First-principles data

InGa₂PAs₂ (I4̄m2), (100) surface, thickness t = 8.1 Å | PBEsol | electron affinity (EA): 4.07 eV
Al₂SbAs (P4̄m2) | rSCAN (remark: doubtful: it includes the strain energy of another functional's geometry) | mixing enthalpy with respect to F4̄3m AlSb and F4̄3m AlAs: 38.02 meV atom⁻¹
La2TaNbO8 (P2), neutral Ta interstitial, 24-atom cell | PBEsol | computed largest Eg near the Fermi energy: 2.302 eV | computed gap between the highest occupied and lowest unoccupied levels: 0.000 eV
In4Sb3N (P-43m) | PBEsol | formation enthalpy: 0.09 eV/atom
GeSi₃O₈ (P2/m), neutral Ge monovacancy (V_Ge), 48-atom host supercell, chemical potentials taken from the elemental phases | r²SCAN (remark: doubtful: it includes the strain energy of another functional's geometry) | E_form: 11.86 eV
GeLuScTiO₆ (R3) | MACE-MPA-0 (machine-learned potential) | compression modulus: 143 GPa
NaCl-type lanthanum monoselenide, (001) surface, thickness t = 12.2 Å | PBE+SOC | DOS near EF (about ±0.2 eV): 0.661 states/eV per atom
3C-SiC (F-43m), neutral Li interstitial, 32-atom cell, Si-rich | SevenNet-0 (machine-learned potential) | E_form: 1.35 eV
Si₃Ge (P4̄m2) | r²SCAN | ω_max(Γ) of the simulation cell: 494.7 cm⁻¹ | enthalpy of mixing ΔH_mix with respect to pure Fd3̄m germanium and Fd3̄m silicon: 7.371 meV atom⁻¹
ScAu2 (I4/mmm), (001) surface, 4.4 Å film | WC (remark: doubtful: it includes the strain energy of another functional's geometry) | surface energy per unit area: 1.78 J/m²
gamma-gallium selenide, two-dimensional crystal, thickness 1 layer | PBE+D3(BJ) | computed smallest valence-to-conduction band gap at the same k-point: 2.148 eV; vs lab value: GaSe (R3m): band gap 2.3 eV (film, doped, 3 layers, 77 K, Scanning tunnelling spectroscopy)
WMoS₂Se₂ (Pm), two-dimensional crystal, thickness 1 layer | r2SCAN+D3(BJ) (remark: doubtful) | electron affinity (EA): 4.36 eV